DFT results

Compound	Space group	System	Method	Remark	Result	measured
NbW2MoS8	P-6m2	-	PBE+D3(BJ)	-	lattice constant a 3.187 Å; lattice constant c 24.04 Å	-
O3SiZn	R32	substitutional Al on the Si site, 12.5% Al	PBEsol	-	lattice constant a 4.921 Å; lattice constant c 12.87 Å; mean distance from the doped site to its 6 nearest neighbours 1.925 Å; change in volume per atom 0.644 %	-
ordered FeS0.5Se0.5	P4/nmm	substitutional Sb on the Se site, under +1.5% of biaxial strain in the (001) plane, 25% Sb	rev-vdW-DF2	-	lattice constant a 3.654 Å; lattice constant c 10.57 Å; mean distance from the doped site to its 4 nearest neighbours 2.525 Å	-
Sb3Ti4	I-43d	-	PBEsol	-	lattice constant a 8.106 Å	-
cadmium dolomite (Mg0.5Cd0.5CO3)	-	-	PBE	-	lattice constant a 4.846 Å; lattice constant c 15.85 Å	a = 4.782, c = 15.697 Å (powder XRD)
LaNi2P2	I4/mmm	-	PBE	-	lattice constant a 4.010 Å; lattice constant c 9.683 Å	a = 4.007, c = 9.632 Å (295 K, X-ray diffraction)
ordered PtGe0.125Si0.875	Pm	substitutional As on the Si site (site 1 of 5), 14.3% As	PBEsol	-	lattice constant a 5.612 Å; lattice constant b 7.357 Å; lattice constant c 5.948 Å; mean distance from the doped site to its 8 nearest neighbours 2.691 Å; change in volume per atom 1.958 %	-
SnSi2CGe2	Imm2	-	PBEsol	-	lattice constant a 3.626 Å; lattice constant b 3.844 Å; lattice constant c 16.47 Å; density 4.807 g/cm³; mean distance to the nearest neighbour 2.231 Å; shortest distance between two atoms 2.034 Å	-
AlClCuN	P3m1	substitutional Zn on the Al site, 11.1% Zn	PBE	-	lattice constant a 3.260 Å; lattice constant c 6.296 Å; mean distance from the doped site to its 3 nearest neighbours 2.009 Å; change in volume per atom 1.891 %	-
CdLiPt6	P4/mmm	substitutional Ag on the Cd site, 1 in 4	PBEsol	-	lattice constant a 3.900 Å; lattice constant c 7.801 Å; mean distance from the doped site to its 12 nearest neighbours 2.790 Å; change in volume per atom -0.393 %	-
C3Si2Sn	Imm2	-	PBE	-	lattice constant a 3.242 Å; lattice constant b 9.771 Å; lattice constant c 4.626 Å	-
BaSrTi2O6	I4mm	-	PBE	-	lattice constant a 5.607 Å; lattice constant c 8.154 Å	-
SSe3SnZr	P3m1	-	PBE+D3(BJ)	-	lattice constant a 3.754 Å; lattice constant c 11.95 Å	-
ordered Hf0.5Zr0.5SiO4	I-4m2	substitutional Bi on the Si site (site 1 of 2), 1 in 6	PBE	-	lattice constant a 6.688 Å; lattice constant c 6.191 Å; mean distance from the doped site to its 4 nearest neighbours 2.090 Å; change in volume per atom 4.089 %	-
Cd2Hg4S3Te3	P3m1	substitutional Se on the S site (next to 3 Cd and 1 Hg), 1 in 9	PBEsol	-	lattice constant a 4.382 Å; lattice constant c 21.52 Å; mean distance from the doped site to its 4 nearest neighbours 2.690 Å; change in volume per atom 0.735 %	-
B2Nb	Cmmm	-	PBE	-	lattice constant a 3.109 Å; lattice constant b 5.382 Å; lattice constant c 3.324 Å; density 6.838 g/cm³; mean distance to the nearest neighbour 2.011 Å; mean distance from Nb to its 12 nearest neighbours 2.446 Å	B2Nb (hexagonal, P6/mmm): density 6.97 g/cm³
L10 PdPt	-	substitutional Fe on the Pt site, under -0.75% of biaxial strain in the (001) plane, 25% Fe	PBE	-	lattice constant a 2.772 Å; lattice constant c 3.931 Å; mean distance from the doped site to its 12 nearest neighbours 2.775 Å; change in volume per atom -1.368 %	-
InN	-	substitutional Al on the In site, 1 in 18	r2SCAN	-	lattice constant a 3.524 Å; lattice constant c 5.689 Å; mean distance from the doped site to its 4 nearest neighbours 1.933 Å; change in volume per atom -2.179 %	-
LiB4Ge	Pmmm	-	PBE	-	lattice constant a 3.047 Å; lattice constant b 3.619 Å; lattice constant c 5.178 Å	-
ordered SnS1.5Te0.5	P3m1	substitutional Bi on the Te site, 1 in 4	PBE+D3(BJ)	-	lattice constant a 3.719 Å; lattice constant c 12.45 Å; mean distance from the doped site to its 3 nearest neighbours 3.031 Å; change in volume per atom 2.173 %	-
CaIn2	P6_3/mmc	-	PBE	-	lattice constant a 4.962 Å; lattice constant c 7.809 Å	a = 4.895, c = 7.75 Å (CaIn2 type)
ordered CuInS1.5Se0.5	C2	substitutional Hg on the In site, 25% Hg	PBEsol	-	lattice constant a 12.43 Å; lattice constant b 5.555 Å; lattice constant c 5.550 Å; mean distance from the doped site to its 4 nearest neighbours 2.555 Å; change in volume per atom -0.242 %	-
ordered PtSe1.25Te0.75	P3m1	substitutional Bi on the Se site (site 3 of 5), 6.67% Bi	r2SCAN+D3(BJ)	-	lattice constant a 3.884 Å; lattice constant c 20.49 Å; mean distance from the doped site to its 3 nearest neighbours 2.737 Å; change in volume per atom 0.507 %	-
Cu2ZnSnS4	I-4	Mn substituting for Cu (site 2 of 2), under -0.8% of biaxial strain in the (001) plane, 12.5% Mn	PBEsol	-	lattice constant a 5.339 Å; lattice constant c 11.01 Å; mean distance from the doped site to its 4 nearest neighbours 2.337 Å; change in volume per atom 1.191 %	-
CuAl7	R-3m	-	PBE	-	lattice constant a 2.855 Å; lattice constant c 53.82 Å; density 3.311 g/cm³; mean distance to the nearest neighbour 2.750 Å; shortest distance between two atoms 2.599 Å	-
In2CS	R3m	-	PBE	-	lattice constant a 3.849 Å; lattice constant c 20.16 Å; density 5.271 g/cm³; mean distance to the nearest neighbour 2.299 Å; shortest distance between two atoms 2.179 Å	-
ordered Ge0.375Si0.625	Amm2	-	r2SCAN	-	lattice constant a 3.905 Å; lattice constant b 7.804 Å; lattice constant c 11.02 Å	-
CMo	-	slab model of the (10-10) surface, about 10 Å thick	PBE	-	lattice constant a 2.911 Å; lattice constant b 5.707 Å; mean distance to the nearest neighbour 2.148 Å; height between the outermost atoms 8.689 Å	-
Cu3AgO2	R-3m	-	PBE	doubtful	lattice constant a 5.769 Å; lattice constant c 9.207 Å; mean distance from Ag to its 2 nearest neighbours 2.266 Å	-
Cu3Se2	Cm	substitutional In on the Cu site (7-fold site), 1 in 18	PBEsol	-	lattice constant a 8.882 Å; lattice constant b 8.914 Å; lattice constant c 4.389 Å; mean distance from the doped site to its 7 nearest neighbours 2.682 Å; change in volume per atom 2.983 %	-
ordered InTe0.25Se0.375S0.375	P3m1	substitutional Pb on the In site (site 6 of 8), 4.17% Pb	PBE+D3(BJ)	-	lattice constant a 4.069 Å; lattice constant c 32.96 Å; mean distance from the doped site to its 4 nearest neighbours 2.871 Å; change in volume per atom 0.822 %	-
O2Si	C2	-	PBE	-	lattice constant a 10.06 Å; lattice constant b 10.06 Å; lattice constant c 8.929 Å	-